A15 Ti₃Sb, neutral Sb vacancy (V_Sb), simulation box of 32 atoms by DFT (PBEsol) → mean outward relaxation of the nearest neighbours around the defect -0.014 Å, largest host-atom relaxation distance 0.036 Å
lead tin iodide (Pb₂SnI₆) in #164, neutral interstitial Cu (Cuᵢ), simulation box of 36 atoms by r²SCAN+rVV10 (remark: doubtful: the moment doesn't fit the electron count, so bands are partly filled on this k-mesh) → net spin magnetisation per cell 0.654 μ_B, largest atomic spin magnetic moment 0.132 μ_B
Hf in #63 by DFT (PBE) → a-axis lattice constant 3.199 Å, unit-cell edge length b 5.547 Å, lattice parameter c 5.059 Å, density ρ 13.21 g/cm3, ⟨dNN⟩ 3.132 Å, avg. distance from Hf to its 12 NNs 3.167 Å; vs measured: Hf (hcp, P63/mmc): density 13.36 g/cm³
cobalt platinum silicide (CoPtSi₂) in #26, In-for-Si substitution (In_Si) (next to 4 Co, 2 Pt and 2 Si), In doping level: 25% by r2SCAN meta-GGA → average DOS within approximately ±0.4 eV of the Fermi level 0.412 states/eV per atom
ordered Al₀.₅Ga₀.₅As (010) surface in #8, 17.9-Å-thick slab by HSE06@PBE → electron affinity 3.60 eV
potassium indium arsenide (K₆InAs₃) in #11 by DFT (PBE) (remark: doubtful: the gap is so narrow that the bands may be inverted) → directional harmonic mean hole mass ⟨1/mh*⟩⁻¹ 1.708 m₀
Al₂CO (112̄0) surface in #187, 8.6-Å-thick slab by rSCAN → ionization energy 5.32 eV
CoC2N2S2 in C2/m, sheet, 1 layer by rVV10 → ⟨dNN⟩ 1.410 Å, thickness between the outermost atoms 3.030 Å, a-axis lattice constant 3.637 Å, unit-cell edge length b 10.29 Å
A-type Y₂O₃ in #164 by DFT (PBE) → a-axis lattice constant 3.670 Å, lattice parameter c 5.900 Å, density ρ 5.449 g/cm3, ⟨dNN⟩ 2.281 Å, minimum distance between any two atoms 2.205 Å; vs measured: Y2O3 (Ia-3): density 5.031 g/cm³ (theoretical density of full-dense solid)
GaAlO3 in Cm, neutral O interstitial, 30-atom cell, from the pure elements by DFT (PBEsol) → defect formation energy 1.90 eV
AgCu2Sn in P-6m2, (11-20) surface, 4.1 Å film by r2SCAN meta-GGA → theoretical E_gap 0.00 eV
Mo4Se3S5 in Cm, neutral Se-on-Mo antisite (site 1 of 4), 24-atom cell, from the pure elements by PBE+D3(BJ) → defect formation energy 5.78 eV
NbSiC₂ in #186, neutral Nb vacancy (V_Nb), simulation box of 32 atoms by DFT (PBEsol) → average DOS within approximately ±0.4 eV of the Fermi level 0.278 states/eV per atom
Sb2Te3, sheet by LAK → ionization energy 5.01 eV
nevskite (BiSe), neutral Se vacancy (V_Se) (site 1 of 3), simulation box of 36 atoms by revPBE+D3(BJ) → theoretical HOMO-LUMO energy gap ΔEHL 0.000 eV
ScSrB₄C₄ in #83 by DFT (PBEsol) → a-axis lattice constant 5.339 Å, lattice parameter c 3.569 Å
tantalum titanium carbide (Ta₂TiC₃) in #12, (100) surface plane, 13.2-Å-thick slab by DFT (PBEsol) → electron work function 3.77 eV
lithium gallium sulfide (LiGaS₂) in #164, (101̄0) surface plane, 15.3-Å-thick slab by HSE06@PBE → theoretical E_gap 2.27 eV; vs measured: LiGaS2 (Pna21): optical gap 4.02 eV (at 80 K, from a Tauc plot of absorption, on a single crystal)
body-centered tetragonal Li₃BN₂ by MACE-MPA-0 (machine-learned potential) → E_f -0.86 eV atom⁻¹; vs measured: Li3BN2 (P42/mnm): formation enthalpy -534.5 kJ/mol, or -0.9233 eV/atom (high-temperature oxide melt drop solution calorimetry)
GaIn₄Sb₄As in #44 by r2SCAN meta-GGA → theoretical E_gap 0.00 eV
Al2B2SbP3 in Fmm2 by MACE-MPA-0 (machine-learned potential) → vL (polycrystal) 6.269 km s⁻¹, transverse sound velocity vt of the polycrystalline aggregate 3.240 km s⁻¹, Debye characteristic temperature from elastic data 415.9 K
GeSSe in #156 by DFT-LDA → elastic stiffness coefficient c44 10.98 GPa, Poisson's ratio (Hill) 0.302
rock-salt TiN (110) surface, 10.4-Å-thick slab by DFT (PBEsol) → electron work function 3.22 eV; vs measured: TiN (Fm-3m): work function 3.74 eV
intermetallic La₂MgIn₉ in #164 by PET-OMAD-S (machine-learned potential) → cell volume per atom 25.2 Å³ per atom
Al2AsSb in R3m, (11-20) surface, 10.6 Å film by DFT (PBE) → specific surface energy 0.56 J/m²
iridium nickel silicide (IrNiSi₂) in #31, (010) surface plane, 10.5-Å-thick slab by optB88-vdW → average DOS within approximately ±0.2 eV of the Fermi level 0.592 states/eV per atom
ordered Zr₀.₂₅Ti₀.₇₅Si₂ in #38, neutral antisite Ti on the Si sublattice (Ti_Si) (next to 4 Si, 2 Ti and 2 Zr), 36-atom supercell, elemental reference states by AM05 (remark: doubtful: it includes the strain energy of another functional's geometry) → defect formation energy 1.44 eV
ordered Cd₀.₅Hg₀.₅Br₂ in #12, free-standing 2D crystal, layer number N = 1 by r²SCAN+rVV10 → ionization energy 7.37 eV
cubic InP (110) surface in #216, 10.4-Å-thick slab by DFT (PBEsol) → electron affinity 4.19 eV; vs measured: electron affinity 4.4 eV ((110) face, derived from the photoelectric threshold)
GeSi₂ (112̄0) surface in #164, 5.8 Å thick hydrogen-passivated film by SCAN → ionization energy 4.97 eV
aluminum antimonide (AlSb) in #216, (110) surface plane, 15.4-Å-thick slab by rSCAN (remark: doubtful: it includes the strain energy of another functional's geometry) → specific surface energy 0.64 J/m²
ZrHfSiGeO₈ in #119 by HSE06@PBE → theoretical widest gap in the density of states around EF 6.855 eV, theoretical HOMO-LUMO energy gap ΔEHL 6.855 eV